DFT results

At the hybrid DFT (HSE06) level, VWRhAu (space group Pmmm, orthorhombic) shows a calculated band gap of 0.00 eV.
At the DFT (PBEsol) level, Al2B3N4P (space group Imm2, orthorhombic) shows an atomic volume of 8.7 Å³ per atom.
According to hybrid DFT (HSE06), Hg7Se2Te5 (space group R3m) has a calculated band gap of 0.00 eV.
At the hybrid DFT (HSE06) level, Ca2PdAu (space group Fm-3m, cubic) (+0.5% biaxial strain in the (110) plane) shows a calculated band gap of 0.00 eV.
At the DFT (r2SCAN) level, MgCd2ZnS3O (space group Pm, monoclinic) shows a hole effective mass (harmonic mean over directions) of 0.540 mₑ, a maximum phonon frequency at Γ (simulation cell) of 528.8 cm^-1 and an E_mix (ref. MgCd2ZnO4 and MgCd2ZnS4, both Pm) of 45.13 meV atom⁻¹.
According to DFT (r2SCAN), In2AlN3 (space group I-4m2, tetragonal) (+1.5% biaxial strain in the (001) plane, other dimensions held) has a calculated direct gap E_g,dir of 0.772 eV.
According to hybrid DFT (HSE06), NaRhSe2 (space group R3m) (on the lattice of AgRhSe2) has an average nearest-neighbor distance ⟨d_NN⟩ of 2.521 Å and a mean Na-site bond distance (CN = 5) of 2.817 Å.
According to r2SCAN-L, Ti4GePN2 (space group P-6m2) has a density of electronic states g(E) within roughly 0.2 eV on either side of the Fermi level of 0.467 states/eV per atom.
According to rMS-RPBEl, 1T-nickel ditelluride has a density of electronic states g(E) within roughly 0.2 eV on either side of the Fermi level of 0.523 states/eV per atom and an average Fermi velocity of 5.978 10⁵ m/s.
According to AM05, Mo2Sn3Sb (space group Fmm2, orthorhombic) has a density of electronic states g(E) within roughly 0.2 eV on either side of the Fermi level of 0.520 states/eV per atom.
At the hybrid DFT (HSE06) level, Ir2PdSi2 (space group P4/mbm, tetragonal) shows a calculated band gap of 0.00 eV.
At the BLYP level, Li3AgCl4 (space group R3m, rhombohedral) (+2% biaxial strain in the (0001) plane, other dimensions held) shows a total energy per atom referenced to zero strain of 2.660 meV atom⁻¹ and a mean in-plane normal stress in the tension-positive convention of 0.851 GPa.
According to PET-OMat-S (machine-learned potential), MoP (molybdenum phosphide) (space group I41md, tetragonal) has an atomic volume of 14.5 Å³ per atom. Experimentally, MoP (P-6m2) has a volume of 14.35 Å³/atom (diffraction).
At the WC level, Cs3LaSc2S6 (space group Cm, monoclinic) (remark: doubtful) shows a hole effective mass (harmonic mean over directions) of 0.697 mₑ.
According to hybrid DFT (HSE06), ordered Ge0.25Si0.75 (space group P3m1, trigonal) (-2.4% biaxial strain in the (0001) plane) has a calculated direct gap E_g,dir of 1.752 eV.
According to HISS, Ga5NP4 (space group R3m, rhombohedral) has a calculated band gap of 0.73 eV.